Ti2AlC MAX phase [P63/mmc] / PBE+D3 (remark: without LO-TO splitting) / highest optical phonon frequency at Γ: 664 cm^-1
AlB2-type TiB2 [P6/mmm] / PET-OMat (a learned potential that was trained on PBE), at its own relaxed structure and not DFT's / cell volume per atom: 9 A^3/atom; vs observed: volume 8.55 Å³/atom (diffraction)
MoBr3 [Pmmn] / r2SCAN0 / ΔHf: -1.0 eV per atom; vs observed: MoBr3 (phase not stated): formation enthalpy -284 kJ/mol (298 K)
Heusler Rh2CuSn [Fm-3m] / vdW-DF-cx / cell volume per atom: 14 A^3/atom; vs observed: volume 14.51 Å³/atom (diffraction)
columbite-type NiNb2O6 / r2SCAN / cell volume per atom: 11 A^3/atom; vs observed: volume 11.16 Å³/atom (diffraction)
Te-I, r2SCAN+rVV10 optimized structure / QSGW / calculated direct band gap: 0.64 eV; vs observed: band gap 0.33 eV (0 K)
TiRh3 [Pm-3m] / B3LYP / cell volume per atom: 14 A^3/atom; vs observed: volume 13.96 Å³/atom (diffraction)
orthorhombic Sb2S3 / rVV10, Reuss's bound, as under hydrostatic pressure / bulk modulus K: 29 GPa; vs observed: bulk modulus 26.9 GPa (pressure-volume equation of state)
AlB2-type YB2 [P6/mmm] / PBE / ΔHf: -0.6 eV per atom
scheelite-type CaMoO4 [I41/a] / PBEsol, harmonic, on the crystal relaxed again in that / maximum Gamma-point phonon wavenumber with the LO-TO correction: 901 cm^-1
WB4 [P63/mmc] / BLYP / lattice parameter a: 2.992 Å / c lattice constant: 11.036 Å
bcc Fe / AM05 / elastic constant C33: 326 GPa / elastic constant C44: 132 GPa / elastic constant C66: 132 GPa; vs observed: C44 116 GPa (α, 298 K)
Re3B [Cmcm] / r2SCAN0 / lattice parameter a: 2.881 Å / b-axis length: 9.298 Å / c lattice constant: 7.212 Å; vs observed: a = 2.89, b = 9.313, c = 7.258 Å (diffraction, on the paper's own axes)
Cd12Ge17B8O58 [P-4] / PBE0 / calculated VBM–CBM gap: 4.6 eV; vs observed: Cd12Ge17B8O58 (phase not stated): band gap 4.27 eV (powder)
BaCuTeF [P4/nmm] / PBE / lattice parameter a: 4.439 Å / c lattice constant: 9.516 Å; vs observed: a = 4.43, c = 9.371 Å (cell quoted from ICSD entry 245624)
Sn2P2Se6 [P21/c] / HSEsol / cell volume per atom: 25 A^3/atom; vs observed: volume 25.25 Å³/atom (diffraction)